DFT results

compound; space group; functional; result; lab value
Cd3Hg2Se4Te; Cm; Stillinger-Weber (force field); "modulus of rigidity (Hill average) 23.54 GPa; Hill-averaged Young's modulus 61.05 GPa; ν (Hill average) 0.297; polycrystalline longitudinal sound velocity 3.468 km s⁻¹; transverse sound velocity vt of the polycrystalline aggregate 1.864 km s⁻¹; Debye temperature from elastic constants 201.7 K"; -
perovskite KMgF3; Pm-3m; PBEsol; "modulus of rigidity (Hill average) 46.99 GPa; Hill-averaged Young's modulus 116.0 GPa; C11 138.9 GPa; C12 39.66 GPa; C44 45.32 GPa; Γ-point frequency of the computational cell's topmost phonon branch 496.6 cm⁻¹"; shear modulus = 48.8 GPa, C11 = 138 GPa, C12 = 44.1 GPa (298 K, ultrasonic pulse superposition), C44 = 49.83 GPa